Computed values

Crystal & Space group & Case & Functional & Remark & Calculated E$_{gap}$ [eV] & experimental value \\
\hline
Sc3In2GaN6 & P3m1 & - & GW (G₀W₀@HSE06) & - & 2.49 & - \\
CoFe8 & I4/mmm & - & r2SCAN & - & 0.00 & - \\
Y$_{2}$IrPdC & P4/mmm & - & LDA & - & 0.00 & - \\
BaSr$_{2}$Zn$_{3}$O$_{6}$ & C2 & at 1.5 GPa & HSE06 & - & 3.91 & - \\
Pt$_{3}$Al & P$\bar{6}$m2 & on the lattice of Au3Al & HSE06 & - & 0.00 & - \\
InGa$_{2}$NAs$_{2}$ & Cm & - & HSE06 & - & 0.00 & - \\
ZnIn$_{3}$AsSe$_{4}$ & P1 & - & HISS & - & 2.09 & - \\
Al4SiC4 & P63mc & +3% uniaxial strain along [1-100], other dimensions held & PBE0 & - & 2.48 & unstrained Al4SiC4 (hexagonal, P63mc): band gap 2.4 eV (single crystal, UV-Vis-NIR transmittance) \\
Cd$_{3}$HgSe$_{2}$STe & Cm & - & HSE06 & - & 0.84 & - \\
Bi$_{4}$O$_{7}$ & P$\bar{1}$ & +1% biaxial strain in the (001) plane & BLYP & - & 1.27 & unstrained Bi4O7 (P-1): band gap 1.82 eV (powder, UV-vis diffuse reflectance) \\
Ag2CO3 & P21/m & - & CAM-B3LYP & doubtful: it relaxed to a cell whose proportions differ from the given one's by over 8% & 5.31 & band gap 2.5 eV (monoclinic) \\
SrPt$_{2}$Zn$_{3}$ & P6/mmm & - & LDA & - & 0.00 & - \\
Ba$_{2}$PbS$_{3}$ & P$\bar{3}$m1 & - & HSE06 & - & 2.81 & - \\
Y$_{2}$Zr$_{2}$Ir$_{4}$AlGa & C222 & - & r2SCAN+rVV10 & - & 0.00 & - \\
CaC2N2Se2 & C2/c & +3.6% uniaxial strain along [010], other dimensions held & PBEsol & - & 2.82 & - \\
SnS$_{2}$ & Fd$\bar{3}$m & - & DD-r2SCANH & - & 2.51 & SnS2 (CdI2 type, P-3m1): band gap 2.22 eV (single crystal, 300 K, indirect, allowed transitions, optical absorption) \\
Ga$_{3}$AlP$_{2}$As$_{2}$ & P3m1 & +0.8% uniaxial strain along [1-100] & HSE06 & - & 1.78 & - \\
wurtzite GaN & P63mc & +4.5% shear strain between [0001] and [1-100] & HSE06 & - & 3.07 & unstrained GaN (wurtzite, P63mc): band gap 3.5 eV \\
Mo$_{7}$Au & P4/mmm & - & HSE06 & - & 0.00 & - \\
Ta$_{9}$Sn$_{2}$Pb & C2/m & -3.6% biaxial strain in the (100) plane, other dimensions held & HSE03+SOC & - & 0.00 & - \\
VNb & Cmmm & - & HISS & - & 0.00 & - \\
ordered Ti$_{0.75}$Hf$_{0.25}$Zn & P4/mmm & - & r2SCAN & - & 0.00 & - \\
Fr$_{2}$MnI$_{4}$Cl$_{2}$ & I4/mmm & - & HISS & doubtful: the run may have ended in a false, metastable or unconverged electronic or spin state & 0.00 & - \\
BaTeSe2 & P4mm & +2% biaxial strain in the (001) plane & r2SCAN & - & 0.00 & - \\